Calculated properties

## C₆H₁₆CoN₁₀O₈ in P1̄
optPBE-vdW results
maximum site-projected spin moment: 2.638 Bohr magnetons

## Mn₅P₃ in I4/mcm
GGA-PBEsol results
net magnetization: 0.94 μ_B/atom

## SnHgSe in P2₁/m, with the lattice vectors of HgGeSe
DFT-LDA results
electronic DOS in a window of about ±0.2 eV centered on the Fermi energy: 0.215 states/eV per atom

## hafnium pentatelluride in Cmcm, uniaxial [100] strain of -3%
r²SCAN+D3(BJ) results
volume: 32.9 Å^3/atom
experimental value: unstrained HfTe5 (Cmcm): volume 32.95 Å³/atom (diffraction)

## ZnPb₅S₂Te₄ in Cm
TPSSh results
calculated VBM–CBM gap: 1.36 eV

## Cd₆S₂Se₃Te in Pm, uniaxial [001] strain of -0.8%
GLLB-SC results
average electron effective mass: 0.11 m0

## In8N7Sb in P-4m2
GGA-PBEsol results
ΔHf: 0.16 eV per atom

## W5Ta in P4/mmm, -2% biaxial strain in the (001) plane
r2SCAN meta-GGA results
cell parameter a: 3.123 Å
cell length c: 9.769 Å
mass density: 19.17 g/cc
mean NN distance: 2.733 Å
minimum distance from Ta to its nearest neighbors: 2.776 Å
distance from Ta to its farthest first-shell neighbor: 2.776 Å

## Hf₅BSn₃ in P6₃/mcm
SevenNet-0 (machine-learned potential) results
bulk modulus K: 117 GPa

## FeGe2 in I4/mcm
r2SCAN meta-GGA results
net magnetization: 0.56 μ_B/atom

## tantalum carbide in P6₃/mmc, relaxed from the NiAs structure type
PET-MAD-S 1.6 (machine-learned potential) results
θD from the mean sound velocity: 534.3 K
experimental value: TaC (NaCl type, Fm-3m): Debye temperature 572 K (from elastic constants)

## Cr₆HfP₄ in P6̄m2
MACE-MPA-0 (machine-learned potential) results
GH: 76.80 GPa
E_Hill: 200.7 GPa
c11: 278.7 GPa
c12: 132.7 GPa
c13: 139.9 GPa
c33: 198.6 GPa

## PtHfSr₂O₆ in C2/m, under 10 GPa pressure
r2SCAN meta-GGA results
remark: doubtful
hole effective mass mh* harmonically averaged over directions: 2.931 m0

## Al₆Ga₂Co in P6̄2m
GGA-PBEsol results
volume: 15.6 Å^3/atom

## Sr2AlNbO6 in P4/mmm, -1% uniaxial strain along [001]
GGA-PBEsol results
calculated VBM–CBM gap: 0.53 eV

## SnCs₂F₂Br₂Cl₂ in Fmmm
r2SCAN meta-GGA results
average electron effective mass: 0.62 m0

## T′-La2CuO4 in I4/mmm, +1.8% shear strain between [001] and [110]
r2SCAN meta-GGA results
electronic DOS in a window of about ±0.2 eV centered on the Fermi energy: 0.108 states/eV per atom
energy relative to the unstrained structure: 0.680 meV per atom
shear stress τ: 0.843 GPa

## rock-salt RbF in Fm-3m, +1% uniaxial strain along [001]
GW (G₀W₀@PBE) results
calculated minimum direct band gap: 9.148 eV
experimental value: unstrained RbF (rock salt, Fm-3m): band gap 10.3 eV (mostly low-temperature values)

## C18H14N2O2Se2 in P21/c
r²SCAN+D3(BJ) results
mass density: 1.955 g/cc
mean NN distance: 1.208 Å
lattice parameter b: 10.11 Å
cell length c: 18.95 Å
angle between the a and c axes of the conventional cell: 90.77 degrees
average of the 2 shortest interatomic distances from the Se site: 1.897 Å

## LuGaO₃ in P2/m
r2SCAN meta-GGA results
average electron effective mass: 0.44 m0

## NiFeCaSi₂ in I4̄m2
WC results
remark: doubtful: the average over energy may be far from the value at the Fermi level itself, and can even change the other way
electronic DOS in a window of about ±0.2 eV centered on the Fermi energy: 0.509 states/eV per atom

## AlPd₄Mg₃ in I4/mmm
PET-MAD-S 1.6 (machine-learned potential) results
remark: without LO-TO splitting
highest phonon wavenumber at q = 0 (without LO–TO splitting): 316 cm-1

## InAl₃Ru₂Ag in Amm2, +3.6% biaxial (001) strain at constant perpendicular cell length
r2SCAN meta-GGA results
mean NN distance: 2.676 Å
minimum distance from Ag to its nearest neighbors: 2.765 Å
distance from Ag to its farthest first-shell neighbor: 3.394 Å

## Rb2ReCl6 in Fm-3m
HSE06 hybrid DFT results
ΔHf: -1.45 eV per atom